Computed values

According to HSE06@PBE, the (0001) surface of α-quartz SiO2 in P3221 (5.5 Å film) has a calculated bandgap energy of 5.40 eV. Measurements on bulk SiO2 (quartz, P3121) find a band gap of 9.0 eV (approximate).
According to PW91, Mg6ZnCdO8 in Cm, #8 has a calculated bandgap energy of 2.09 eV.
At the PBE level, CoCu2 in I4/mmm, #139 shows a calculated bandgap energy of 0.00 eV.
At the PBE level, a (10-10) slab of Mn3Ni6InGa2 in P-3m1, #164 (film 10.8 angstroms in thickness) shows a calculated bandgap energy of 0.00 eV.
According to HSE06+D3(BJ), cadmium iodide in R3m, #160 has a calculated bandgap energy of 3.24 eV. Experiment gives CdI2 (phase not stated) a band gap of 3.5 eV.
At the HSE06 level, a (0001) slab of tin dioxide in P3_221, #154 (film 6.3 angstroms in thickness) shows a calculated bandgap energy of 2.94 eV. As measured, bulk SnO2 (rutile, P42/mnm) has a band gap of 3.8 eV (powder, UV-vis-NIR diffuse reflectance).
At the optB88-vdW level, MoSeTe in Pm, #6 shows a calculated bandgap energy of 0.00 eV.
At the r2SCAN+D3(BJ)-ATM level, the (11-20) surface of CdZnSe2 in P3m1 (12.4 Å film) shows a calculated bandgap energy of 1.92 eV. Experiment gives bulk CdZnSe2 (alloy, F-43m) a band gap of 2.1 eV (experimental value quoted from Adachi's 2009 compilation).
At the B3LYP level, zinc-blende cadmium selenide shows a calculated bandgap energy of 1.89 eV. In experiments on it, the band gap is 1.7 eV (sphalerite, 300 K, direct).
According to PBE, the (11-20) surface of Li2NbBiO6 in R-3 (10.5 Å film) has a calculated bandgap energy of 0.84 eV.
According to HSE06@PBE, a (110) slab of tin monosulfide in Pnma, #62 (film 3.8 angstroms in thickness) has a calculated bandgap energy of 1.51 eV. As measured, bulk SnS (Pnma) has a band gap of 1.01 eV (powder, diffuse reflectance spectroscopy).
According to LDA, a (100) slab of InGa2As3 in Imm2, #44 (film 8.1 angstroms in thickness) has a calculated bandgap energy of 0.94 eV.
According to rev-vdW-DF2, a (010) slab of FeB-type hafnium monosilicide in Pnma, #62 (film 9.4 angstroms in thickness) has a calculated bandgap energy of 0.00 eV.
At the HSE06@PBE level, WSSe in P-3m1, #164 shows a calculated bandgap energy of 1.31 eV. Experiment gives WSSe (P3m1) an optical gap of 1.89 eV (film, 1 layer, 4 K, reflectance contrast and photoluminescence).
At the PBE+D3(BJ) level, a (110) slab of zinc-blende silicon carbide (H-passivated thin film, t = 7.7 Å) shows a calculated bandgap energy of 2.06 eV. As measured, bulk SiC (β (cubic, diamond-type), F-43m) has a band gap of 2.2 eV.
According to HSE06@PBE, a (11-20) slab of Zn2SeTe in P3m1, #156 (film 6.1 angstroms in thickness) has a calculated bandgap energy of 2.93 eV. Experimentally, bulk ZnSe0.5Te0.5 (alloy, F-43m) has a band gap of 2.3 eV.
According to PBE, a (11-20) slab of AlHfN2F in P-6m2, #187 (film 10.0 angstroms in thickness) has a calculated bandgap energy of 0.51 eV.
According to LDA, a sheet of SnGeSeS has a calculated bandgap energy of 0.68 eV.
At the r2SCAN+rVV10 level, a (010) slab of AgGaSSe in Cc, #9 (film 12.3 angstroms in thickness) shows a calculated bandgap energy of 1.71 eV. In experiments on AgGaSSe (alloy, I-42d), the band gap is 2.33 eV (nanostructure, UV-vis absorption edge extrapolation).
At the PBEsol level, a (010) slab of TlBiCl4 in Cmmm, #65 (film 10.1 angstroms in thickness) shows a calculated bandgap energy of 1.91 eV.
According to r2SCAN+rVV10, gamma-indium monoselenide in R3m, #160 has a calculated bandgap energy of 0.67 eV. As measured, it has a band gap of 1.25 eV (γ, single crystal, 298 K, PL peak energy, exfoliated multilayer flake about 20 nm thick, photoluminescence).
According to r2SCAN+rVV10, NbVCO in R3m, #160 has a calculated bandgap energy of 0.00 eV.
According to optB88-vdW, an atomically thin sheet of Al2InGaTeSe3 in Cm, #8 (thickness 1 layer) has a calculated bandgap energy of 1.86 eV.
At the HSE06@PBE level, a (11-20) slab of Al2PAs in P3m1, #156 (film 7.9 angstroms in thickness) shows a calculated bandgap energy of 2.52 eV.